monoclinic LaBrCl2 [Pm, No. 6] (+3% uniaxial strain along [100], other dimensions held) was studied in DFT-PBE, where its calculated minimum direct energy gap equals 4.008 eV.
Al2TeSe [Cm] was studied in PBE+D3(BJ), where its calculated minimum direct energy gap equals 1.085 eV.
Within DFT-HSE06, Mg5ZnP2BiAs [Amm2] (on the lattice of Cd5ZnP2BiAs) is found to have a calculated minimum direct energy gap of 0.985 eV.
w-boron nitride [P6_3mc, No. 186] (+3% biaxial strain in the (0001) plane) was studied in GLLB-SC, where its calculated minimum direct energy gap equals 10.38 eV. Experiment gives BN (hexagonal (layered), P63/mmc) a smallest direct gap of 6.42 eV (film, 300 K, photocurrent excitation spectroscopy).
α-bismuth ferrite was studied in DFT-HSE06, where its calculated minimum direct energy gap equals 3.360 eV and its largest on-site spin moment equals 4.110 μB. When it is measured, the ordered moment is 3.8 μB (for Fe, approximate).
monoclinic SnGeSiO6 [P2, No. 3] was studied in mBJ, where its calculated minimum direct energy gap equals 5.423 eV.
Within WC, Cs2PbGeI6 [Fm-3m] is found to have a calculated minimum direct energy gap of 0.754 eV.
Within MS2, tetragonal CdZnTe2 [P-4m2, No. 115] (+1.6% uniaxial strain along [001]) is found to have a calculated minimum direct energy gap of 1.144 eV.
Within DFT (LDA), monoclinic YGa2AlN4 [Pm, No. 6] (+1.6% biaxial strain in the (001) plane, other dimensions held) is found to have a calculated minimum direct energy gap of 1.753 eV.
Within DFT (LDA), a sheet of YTe2I2 is found to have a calculated minimum direct energy gap of 1.160 eV.
monoclinic In2GaAlS6 [Cm, No. 8] was studied in HSE06@PBE, where its calculated minimum direct energy gap equals 2.464 eV.
Within DFT-PBE, monoclinic Sn7ZnSe8 [Cm, No. 8] is found to have a calculated minimum direct energy gap of 0.416 eV.
trigonal CaBe2CS [P3m1, No. 156] was studied in DFT-PBEsol, where its calculated minimum direct energy gap equals 2.101 eV.
orthorhombic dicesium trisulfide [Cmc2_1, No. 36] was studied in DFT-PBEsol, where its calculated minimum direct energy gap equals 1.403 eV.
Within DFT-PBEsol, rhombohedral Ba10N5ClBr4 [R-3m, No. 166] is found to have a calculated minimum direct energy gap of 0.951 eV.
Within DFT-PBEsol, monoclinic GeSiO4 [C2, No. 5] (-0.75% biaxial strain in the (001) plane) is found to have a calculated minimum direct energy gap of 4.052 eV.